Calculated properties

PET-OMat-S (machine-learned potential) gives Fe2Al3 (I4/mmm, No. 139) an average volume per atom of 12.4 Å3/atom. In experiments on Ga2AlN3 (alloy, P63mc), the band gap is 4.09 eV (film, photoluminescence peak). DD-RSH-CAM predicts that Ga2AlN3 (I-4m2, No. 119) has a theoretical energy band gap of 4.32 eV. HSE06 gives In3Te2 (C2/m, No. 12) a theoretical energy band gap of 0.00 eV. SevenNet-l3i5 (machine-learned potential) gives Au2Cu3In (P-6m2) a ΔHf of 0.10 eV/atom. HSE06 gives YTl2BiSeS3 (Pm, No. 6) a theoretical direct gap Eg,dir of 1.822 eV. HSE06 predicts that Rh7Ga (Fm-3m, No. 225) (+2.4% uniaxial strain along [001]) has a mean density of states in a window of roughly ±0.2 eV centred on EF of 0.809 states/eV per atom, a total energy per atom referenced to zero strain of 5.971 meV/atom and a uniaxial stress σ (positive in tension) of 6.048 GPa. BEEF-vdW gives RuAl7 (Cmmm, No. 65) an average volume per atom of 15.3 Å3/atom. HSE06+D3(BJ) predicts that SbO2At (Cmcm) (+1% biaxial strain in the (001) plane) has an average volume per atom of 19.4 Å3/atom. LDA gives NaBrCl2 (R-3m, No. 166) a hole effective mass (harmonic mean over directions) of 1.380 mₑ. r²SCAN predicts that PtGeSi (P4/nmm) has an ab-plane electron-phonon resistivity at 300 K of 21.60 μΩ-cm, a phonon-limited resistivity along the c axis at 300 K of 18.98 μΩ-cm, a λ of 0.587 and an electron mean free path (EMFP) at 300 K of 7.319 nm. HISS+SOC predicts that Ta3NbW2Ag2 (Pmm2, No. 25) has a theoretical energy band gap of 0.00 eV. r²SCAN gives Nb2Ni3Pt (C2, No. 5) a ΔHf of -0.36 eV/atom. mBJ gives LiCuSc2S4 (I-42m, No. 121) (remark: doubtful) a hole effective mass (harmonic mean over directions) of 3.715 mₑ. PBEsol predicts that CsAgPo (P4/nmm) (+3% biaxial strain in the (001) plane, other dimensions held) has a theoretical energy band gap of 0.34 eV. AM05 predicts that LiCd2GaTe4 (I-42m, No. 121) (at 3 GPa) has an average volume per atom of 29.8 Å3/atom. r²SCAN gives Ir2RhCu (P4mm) a lattice parameter a of 2.714 Å, a unit-cell edge length c of 7.318 Å, a ρ of 16.97 g/cm3 and an average nearest-neighbour interatomic distance of 2.638 Å. rSCAN gives MgZnHfTiN4 (P2/m, No. 10) (remark: doubtful) an average electron effective mass of 0.54 mₑ. LAK predicts that HfTiNbN3 (I4mm, No. 107) (remark: doubtful: it includes the strain energy of another functional's geometry) has a ΔHf of -1.52 eV/atom. HSE06 gives YSb (P63/mmc) (remark: doubtful) a mean density of states in a window of roughly ±0.2 eV centred on EF of 0.232 states/eV per atom and an average vF of 4.625 10⁵ m/s. PBEsol predicts that Ba2BiNbO6 (C2/m, No. 12) (remark: without LO-TO splitting) has a maximum zone-center phonon frequency (no LO-TO splitting) of 738 cm^-1. HSE06 predicts that Cs4BaSr3Bi4 (I-42m, No. 121) (-0.8% biaxial strain in the (001) plane) has a lowest zone-center optical phonon frequency (negative if imaginary) of 25.07 cm^-1. PBEsol predicts that NaLi3Be2Te4 (Cm, No. 8) has a ΔHf of -0.67 eV/atom. r²SCAN gives MgCuO2 (Cmme) (+3% uniaxial strain along [010]) a lowest zone-center optical phonon frequency (negative if imaginary) of 55.42 cm^-1. PBEsol predicts that Ba3SSe2 (P-3m1, No. 164) has an εs of 14.1. HSE06 predicts that Pd3CuSn2 (P4/mmm, No. 123) has an average volume per atom of 16.6 Å3/atom. PBEsol gives CsBiIn2Br6 (R3, No. 146) a lowest zone-center optical phonon frequency (negative if imaginary) of 24.42 cm^-1, a mean electronic dielectric constant ε∞ of 4.628 and a polarization-averaged long-wavelength refractive index of 2.151. vdW-DF3-opt1 predicts that Sr2HfO4 (Pbam) (-3% biaxial strain in the (001) plane) has an average volume per atom of 14.0 Å3/atom. r2SCAN+rVV10 predicts that CoBi2O6 (P-31m, No. 162) (+0.8% uniaxial strain along [0001]) has a mean density of states in a window of roughly ±0.2 eV centred on EF of 0.270 states/eV per atom, a near-EF spin polarization of -93.79 %, a highest spin moment of any atom of 2.706 μ_B, a total energy per atom referenced to zero strain of 0.247 meV/atom and a uniaxial stress σ (positive in tension) of 0.843 GPa. PET-OMat-S+D3(BJ) (machine-learned potential) predicts that Sn2SiS2Se4 (P3m1, No. 156) has a lowest zone-center optical phonon frequency (negative if imaginary) of 19.23 cm^-1. MS-PBEl gives NbV2 (I41/amd) a mean density of states in a window of roughly ±0.4 eV centred on EF of 1.266 states/eV per atom. PBEsol gives Cu2ZnPbS4 (I-42m) an elastic constant C33 of 91.61 GPa, an elastic constant C44 of 33.99 GPa, an isotropic Poisson ratio (VRH) of 0.349, an aggregate compressional wave velocity VP of 4.410 km s⁻¹, a shear sound speed (polycrystalline) of 2.125 km s⁻¹ and a Debye temperature from elastic constants of 261.3 K. PBEsol+DMFT predicts that FeNi2Cu (P4/mmm, No. 123) (on the lattice of FePd2Cu) has a largest long-lived d-shell local moment in the paramagnetic state of 2.664 μ_B and a largest instantaneous d-shell magnetic moment of 2.844 μ_B.